Simulation summary

Crystal	Space group	System	Method	Computed band gap [eV]	lab value
In3NP2	P3m1	(11-20) surface, 7.9 Å film	DFT-HSE06	1.46	-
InAlGa2As4	P-42m, no. 111	-	DFT-HSE06	1.09	-
ScHf$_5$	P-62m	-	DFT-PBEsol	0.00	-
B12GeC2	Cm	-	PBE0@PBE	3.94	-
4H-silicon carbide	-	(10-10) surface, 8.1 Å film, hydrogen-capped	HSE06@PBE	3.77	bulk SiC (4H, P63mc): band gap 3.2 eV (scanning tunnelling spectroscopy)
zirconia	P4$_2$/nmc	(100) surface, 9.0 Å film	DFT-PBE	3.05	bulk ZrO2 (tetragonal, P42/nmc): band gap 5.8 eV
Cs$_2$PtH$_6$	Fm-3m	(110) surface, 12.5 Å film	DFT-PBEsol	3.69	-
rock salt potassium chloride	Fm-3m	(001) surface, 18.7 Å film	PBE0@PBE	7.06	bulk KCl (Fm-3m): band gap 8.4 eV (direct)
NbNiAl$_2$	I-4m2	(100) surface, 7.5 Å film	DFT-PBE	0.00	-
Os2P2NCl	Pc	-	DFT-HSE06	0.93	-
disilicon dinitride oxide	-	thin film exposing the (010) face, about 8 Å thick	PBE+D3	3.03	-
PbZnS$_2$	Cm	(010) surface, 3.7 Å film	HSE06@PBE	3.51	-